[B3LYP] PbMg5TeSSe4 (space group Cm): calculated band gap = 2.65 eV
[vdW-DF] SnPtS4 (space group C2/m) (remark: without LO-TO splitting): highest zone-center phonon = 309 cm⁻¹
[DFT (LDA)] (001)-oriented C54 TiGe2 surface, 11.0 Å thick film: work function = 4.36 eV
[BLYP] In5As2Sb3 (space group Cm, monoclinic), v_Sb^0 center (site 1 of 3), 30-atom simulation cell, with respect to the elemental phases (remark: doubtful: it includes the strain energy of another functional's geometry): formation energy = 1.40 eV
[PET-OMat-S (machine-learned potential)] HfZrCu2Si4 (hafnium zirconium copper silicide) (space group P4mm, tetragonal), v_Si^0 center (site 3 of 3), 32-atom simulation cell, with respect to the elemental phases: formation energy = 2.02 eV
[HSE06@PBE] WSSe (space group R3m, rhombohedral), 2D sheet, 1L nanosheet: calculated smallest direct gap = 2.354 eV; vs measured: WSSe (alloy, P63/mmc): optical gap 1.77 eV (1 layer, micro-photoluminescence peak)
[DFT (PBEsol)] Sr3As4 (strontium arsenide) (space group Fdd2, orthorhombic), (010) slab, 4.4 Å thick film: calculated smallest direct gap = 1.114 eV
[DFT (PBEsol)] RhIr3O8 (space group Cmmm), In substituting for Ir (site 2 of 2), 1 in 6: lattice constant a = 6.396 Å, lattice constant b = 6.387 Å, lattice constant c = 6.339 Å, mean distance from the doped site to its 6 nearest neighbours = 2.086 Å, change in volume per atom = 2.512 %
[DFT (PBE)] (11-20)-oriented 3R-AgRhO2 surface, 6.2 Å thick film: ionization energy = 4.45 eV
[RPBE] Ta2O5 (tantalum oxide) (space group Cmmm, orthorhombic), (110) slab, 11.0 Å thick film: calculated band gap = 2.25 eV; vs measured: Ta2O5 (phase not stated): band gap 4.0 eV (n-type)
[DFT (PBEsol)] MgV2O6 (magnesium vanadium oxide) (space group Amm2, orthorhombic) (remark: doubtful): hole mass (harmonic mean over directions) = 2.225 m_e
[DFT (PBEsol)] Fe3Ge (space group Pm-3m), (111) surface, 4.1 Å film: work function = 4.82 eV
[DFT (r2SCAN)] Li3Ag3Sn2 intermetallic (space group Pmm2, orthorhombic), v_Sn^0 center (site 1 of 2), -1% biaxial epitaxial strain on (001) (ordered-phase indexing), 32-atom simulation cell, elemental phases as reference: formation energy = 1.21 eV
[DFT (LDA)] BAs (space group P63/mmc), sheet, 3 layers: ionization energy = 5.21 eV
[DFT (r2SCAN)] rhombohedral Al4C3, v_C^0 center (5-fold site), 28-atom supercell, C-rich conditions (remark: doubtful: it includes the strain energy of another functional's geometry): formation energy = 3.61 eV
[DFT (PBEsol)] (100)-oriented Te5Se surface (space group C2, monoclinic), 17.6 Å thick film: ionization energy = 4.95 eV